At the DFT-HSE06 level, KRuH<sub>2</sub>Br<sub>8</sub> [C2/m] shows a theoretical E<sub>g</sub> (direct) of 0.87 eV. According to DFT-HSE06, monoclinic UTe2Cl2 [No. 12] has a theoretical E<sub>g</sub> (direct) of 0.72 eV. According to DFT-HSE06, Cs<sub>3</sub>AuHF [P2<sub>1</sub>/m] has a theoretical E<sub>g</sub> (direct) of 3.11 eV, a theoretical band gap including spin-orbit coupling of 3.04 eV and a theoretical smallest direct gap including spin–orbit coupling (SOC) of 3.05 eV. At the DFT-HSE06 level, ordered Mg<sub>0.5</sub>Hg<sub>0.5</sub>Te [C2/c] shows a theoretical E<sub>g</sub> (direct) of 2.18 eV, a theoretical band gap including spin-orbit coupling of 1.81 eV and a theoretical smallest direct gap including spin–orbit coupling (SOC) of 2.08 eV. At the DFT-HSE06 level, CuInZrTeSe2 [Cmcm] shows a theoretical E<sub>g</sub> (direct) of 0.45 eV, a theoretical band gap including spin-orbit coupling of 0.20 eV and a theoretical smallest direct gap including spin–orbit coupling (SOC) of 0.35 eV. At the DFT-HSE06 level, ordered Mg<sub>0.8</sub>Hg<sub>0.2</sub>S [R3m] shows a theoretical E<sub>g</sub> (direct) of 2.28 eV, a theoretical band gap including spin-orbit coupling of 2.28 eV and a theoretical smallest direct gap including spin–orbit coupling (SOC) of 2.28 eV. According to GW (G0W0 from r²SCAN), M′-type samarium tantalate (remark: 4f levels left out) has a theoretical E<sub>g</sub> (direct) of 6.64 eV, a Z<sub>VBM</sub> of 0.77, a QP weight at the CBM of 0.82, a theoretical band gap including spin-orbit coupling of 6.17 eV and a theoretical smallest direct gap including spin–orbit coupling (SOC) of 6.59 eV. In the lab, SmTaO4 (C2/c) shows an optical gap of 3.68 eV (diffuse reflectance). According to DFT-HSE06, zinc indium sulfide (ZnIn<sub>2</sub>S<sub>4</sub>) [R3m] has a theoretical E<sub>g</sub> (direct) of 1.08 eV and a theoretical band gap including spin-orbit coupling of 1.07 eV. Measurements on ZnIn2S4 (hexagonal, P63mc) find a band gap of 2.5 eV (powder, 300 K, UV-Vis diffuse reflectance). Measurements on ZnIn2S4 (phase not stated) find a band gap of 2.6 eV (single crystal, photoelectric measurements).